zinc-blende SnGe, at 2 GPa by DFT (PBEsol) (remark: without LO-TO splitting) => highest-frequency Γ mode without LO–TO splitting 240 1/cm
h-boron nitride by DFT (LDA) (remark: without LO-TO splitting) => highest-frequency Γ mode without LO–TO splitting 1396 1/cm [measured: highest zone-centre phonon 1366 cm⁻¹ (hexagonal, AA' stacking, Raman spectroscopy)]
rock-salt HfN [Fm-3m] by WC (remark: without LO-TO splitting) => highest-frequency Γ mode without LO–TO splitting 505 1/cm
Si8C3Ge5 [Cm] by PET-OMat-S (machine-learned potential) (remark: without LO-TO splitting) => highest-frequency Γ mode without LO–TO splitting 734 1/cm